First-principles data

The (001) facet of Fe3Co4Al (P4/mmm) was studied in r²SCAN, where its surface energy equals 2.78 J/m^2.
Within r²SCAN, Ta2NiB2 (P4/mbm) is found to have a calculated bandgap energy of 0.00 eV.
Within Boltzmann equation in r²SCAN, Ce2OS2 (P2_1/c) (remark: without scattering by spins) is found to have a max-to-min anisotropy ratio of the phonon thermal conductivity at 300 K from r²SCAN BTE calculations of 1.34, a lowest directional κL at 300 K (r2SCAN, phonon BTE) of 2.56 W m-1 K-1 and an average lattice thermal conductivity at 300 K (r2SCAN) of 3.1 W m-1 K-1.
Within r²SCAN, the (110) facet of Al2GeO5 (Pnnm) is found to have a surface energy of 0.77 J/m^2.
orthorhombic perovskite ScAlO3 was studied in r²SCAN with the gap of HSE06, with independent particles, where its optical constant k of the film at 365 nm equals 0.00 and its optical constant n of the film at a wavelength of 365 nm equals 2.01.
BaSr3Ti4O12 (P4/mmm) was studied in r²SCANh, of the electrons alone, at long wavelengths, where its birefringence magnitude equals 0.001 and its refractive index n equals 2.305.
Ga2PbTe (I-42d) was studied in r²SCAN+rVV10, where its shear modulus of elasticity equals 22 GPa and its Young's modulus equals 56 GPa.
Within full matrix elements in PBEsol, on HSE06's bands, CuCdAlTe3 (Cm) is found to have a μn computed using full matrix elements of 1400 cm²/(V s).
TiV2O6 (Cm) was studied in Boltzmann equation in the hybrid HSE06 (remark: without scattering by spins), where its lattice thermal conductivity anisotropy ratio κ_max/κ_min at 300 K (BTE, HSE06) equals 1.72, its smallest principal value of the HSE06 BTE lattice thermal conductivity tensor at 300 K equals 5.75 W m-1 K-1 and its orientation-averaged phonon thermal conductivity at 300 K calculated with the HSE06 hybrid functional equals 8.24 W m-1 K-1.
zircon-type ZrSiO4 was studied in G0W0 with the Bethe-Salpeter equation (from r²SCAN) (remark: estimated for the indirect exciton, with the direct one at 6.56 eV), where its calculated optical energy gap from BSE on top of G0W0 equals 6.28 eV. Experiment gives it a band gap of 7.1 eV (estimate from synchrotron-excited luminescence spectra).
Within r²SCAN, TaSn2 (Fddd) is found to have a density ρ of 10.36 g/cc, an energy above the convex hull of competing phases of 47 meV/atom, an E_coh of 4.82 eV per atom and a density of states at the Fermi energy of 0.51 per eV per atom.
Ag2HgGeS4 (Pc) (temperature: 300) was studied in HSE, where its phonon thermal conductivity along c at 300 K from Boltzmann transport calculations with the HSE06 hybrid functional equals 0.53 W m-1 K-1.
Within r²SCAN+rVV10, RbLiZnTe2 (I-4m2) (temperature: 300) is found to have a largest principal value of the r2SCAN BTE lattice thermal conductivity tensor at 300 K of 2.10 W m-1 K-1, a κL (avg., isotopically pure, 300 K, r2SCAN-BTE) of 1.76 W m-1 K-1, a four-phonon scattering fraction for heat-carrying modes at 300 K from the Boltzmann transport equation with r2SCAN of 19.0 %, a phonon MFP at 50% of cumulative κL at 300 K from the Boltzmann transport equation with r2SCAN of 14.0 nm, a lattice thermal conductivity along the a axis at 300 K from the Boltzmann transport equation with r2SCAN of 2.10 W m-1 K-1 and a κph(300 K) parallel to b from the Peierls–Boltzmann equation at the r²SCAN level of 2.10 W m-1 K-1.
Within r²SCAN, the (100) facet of Cu2SiSeS2 (Imm2) is found to have an ionization potential (IP) of 5.39 eV.
Within r²SCAN+rVV10, with independent particles, AuSn3Se2 (P-3m1) is found to have an optical constant k of the film at 193 nm of 1.77 and an optical constant n of the film at a wavelength of 193 nm of 1.02.
The (110) surface of Gd3ScO6 (Cmc21) was studied in r²SCAN, where its ionization potential (IP) equals 5.33 eV.
NaLaScSbO6 (P2_1) was studied in HSE, where its magnetization M equals 0.00 μB/atom.
Within r²SCAN, HfCrSi (Pnma) is found to have a mean atomic volume of 15.8 Å³/atom.
Within r²SCAN, without spin-orbit coupling, over all directions, OsAs12O20 (I23) is found to have an average electron effective mass of 3.13 m0.
Cd2SnSiAs4 (I-4) was studied in r²SCAN+rVV10, where its lattice thermal conductivity along the a axis at 300 K from the Boltzmann transport equation with r2SCAN equals 6.15 W m-1 K-1, its κph(300 K) parallel to b from the Peierls–Boltzmann equation at the r²SCAN level equals 6.15 W m-1 K-1, its c-axis phonon thermal conductivity κph at T = 300 K (Boltzmann transport equation, r²SCAN meta-GGA) equals 5.59 W m-1 K-1, its phonon MFP at 50% of cumulative κL at 300 K from the Boltzmann transport equation with r2SCAN equals 215.4 nm, its κL (avg., isotopically pure, 300 K, r2SCAN-BTE) equals 6.04 W m-1 K-1 and its four-phonon scattering fraction for heat-carrying modes at 300 K from the Boltzmann transport equation with r2SCAN equals 15.5 %.
CrTaO4 (I4_1md) was studied in r²SCAN+rVV10, where its mean atomic volume equals 10.8 Å³/atom.
GaAl2N3 (Cm) was studied in r²SCANh, where its static dielectric constant κ equals 8.5.
Sc3ZrN3 (I-43m) was studied in Meep, on r²SCAN, where its extinction ratio of the wire-grid polariser at a wavelength of 248 nm equals 23.0 dB and its wire-grid transmittance T at λ = 248 nm equals 48 %.
The (0001) facet of BiInS2 (R-3m) was studied in r²SCAN+rVV10, where its surface energy equals 0.28 J/m^2.